First-principles data

According to DFT (r2SCAN), LiSrAs (space group P6_3/mmc, No. 194) has a formation energy of -1.21 eV/atom.
At the DFT (r2SCAN) level, YTiZr6 (space group P-6m2) shows a density of states within about 0.2 eV of the Fermi level of 0.706 states/eV per atom.
At the PBEsol+U level, CrVO4-type PVO4 (↑↑↓↓ spin order) shows a largest spin moment on one atom of 1.906 μB and an energy relative to the parallel start of -8.014 meV per V atom. Experiment gives PVO4 (Cmcm) an ordered moment of 0.8 μB (for V, at 2 K, by neutron diffraction, on a powder).
At the DD-PBE0 level, beta-GaS (space group P63/mmc) shows a calculated smallest direct gap of 2.843 eV. In experiments on it, the smallest direct gap is 2.8 eV (298 K, approximate one-photon absorption edge).
At the DFT (r2SCAN) level, SnKCs2OF5 (space group I4mm, No. 107) shows a volume of 19.6 Å³/atom.
At the EAM (force field) level, Al12NiCo3Ta8 (space group R-3m, No. 166) (under 10 GPa) (remark: doubtful: it relaxed to a cell whose proportions differ from the given one's by over 8%) shows a volume of 14.9 Å³/atom.
According to PET-MAD-S 1.6 (machine-learned potential), Al2In3N2P3 (space group R3m, No. 160) (-2% isotropic strain within the (0001) plane) has a volume of 18.7 Å³/atom.
According to hybrid DFT (HSE06), Sr2TiPtO6 (space group I4/m) has a lattice constant a of 5.520 Å, a lattice constant c of 7.883 Å, a density of 7.108 g/cm³ and a mean distance to the nearest neighbour of 2.080 Å.
At the r2SCAN-L level, ordered Nb0.375Ta0.625 (space group P4/mmm, No. 123) shows a refractive index at 589 nm of 2.682, a refractive index at 193 nm of 0.986 and an extinction coefficient at 193 nm of 2.908.
According to DFT (r2SCAN), L12 Co3Ti (+3% isotropic strain within the (110) plane) (remark: doubtful) has a density of states within about 0.2 eV of the Fermi level of 0.825 states/eV per atom, a mean Fermi velocity of 2.719 10⁵ m/s, a spin polarisation near the Fermi level of -92.14 %, a largest spin moment on one atom of 1.378 μB, an energy relative to the unstrained cell of 21.69 meV/atom and a mean in-plane stress, positive in tension of 10.03 GPa.
According to SOGGA, PdAgSn6 (space group P-1) has a calculated band gap of 0.00 eV.
According to DFT (r2SCAN), Pd6AgAuZn4 (space group I4/mmm) has a density of states within about 0.4 eV of the Fermi level of 0.229 states/eV per atom.
At the hybrid DFT (HSE06) level, IrFeCaGe2 (space group I-4m2, No. 119) (+0.75% isotropic strain within the (100) plane) shows a density of states within about 0.2 eV of the Fermi level of 0.288 states/eV per atom, a spin polarisation near the Fermi level of 17.94 % and a largest spin moment on one atom of 3.213 μB.
According to r2SCAN+rVV10, Nb2Ag (space group P4/nmm) has a formation energy of 0.13 eV/atom.
At the DFT-PBEsol level, Hf3WS4Se4 (space group Cm, No. 8) (ordered, space group Cm, 50% unlike pairs) (remark: doubtful: a label or description may not fit the structure that was computed) shows a density of states within about 0.4 eV of the Fermi level of 0.367 states/eV per atom and an energy relative to the R3m order of 0.491 meV/atom.
At the DFT-PBEsol level, InCuHf (space group P-62m, No. 189) (+0.5% isotropic strain within the (0001) plane) shows a volume of 17.7 Å³/atom.
At the PET-OMAD-S (machine-learned potential) level, HgCdSSe (space group Ima2, No. 46) (under biaxial strain of +3% in the (001) plane, other dimensions fixed) shows an energy relative to the unstrained cell of 15.86 meV/atom and a mean in-plane stress, positive in tension of 2.983 GPa.
At the SOGGA level, PdLaAs (space group P-6m2, No. 187) shows a density of states within about 0.2 eV of the Fermi level of 0.321 states/eV per atom, a mean Fermi velocity of 3.532 10⁵ m/s, a shear modulus (Hill average) of 45.56 GPa, a Young's modulus (Hill average) of 119.5 GPa, an elastic constant C11 of 202.4 GPa and an elastic constant C12 of 111.8 GPa.
At the r2SCAN+D3(BJ) level, antimony arsenide (space group Pmma, No. 51) (ordered, space group Pmma, 67% unlike pairs) shows an energy relative to the Imm2 order of 51.17 meV/atom.
According to hybrid DFT (HSE06), InLaCa2Si (space group I4mm, No. 107) (under biaxial strain of -1.5% in the (001) plane, other dimensions fixed) has a density of states within about 0.2 eV of the Fermi level of 0.698 states/eV per atom.
According to hybrid DFT (HSE06), Al6In2Sb5As3 (space group P3m1, No. 156) (-0.5% isotropic strain within the (0001) plane) has an onset of strong absorption (10 per μm) of 2.721 eV, a reflectance at 589 nm of 32.02 %, a refractive index at 589 nm of 3.599, an extinction coefficient at 589 nm of 0.161, a refractive index at 193 nm of 1.141 and an extinction coefficient at 193 nm of 2.492.
According to hybrid DFT (HSE06), CaK2Se2 (space group P-3m1) has a calculated band gap of 2.97 eV.
At the r2SCAN+rVV10 level, SnVW2S8 (space group Imm2, No. 44) (-1.5% isotropic strain within the (010) plane) shows a calculated band gap of 0.00 eV.
At the DFT (r2SCAN) level, Li3LuAs2 (space group P-3m1) shows a calculated smallest direct gap of 1.684 eV.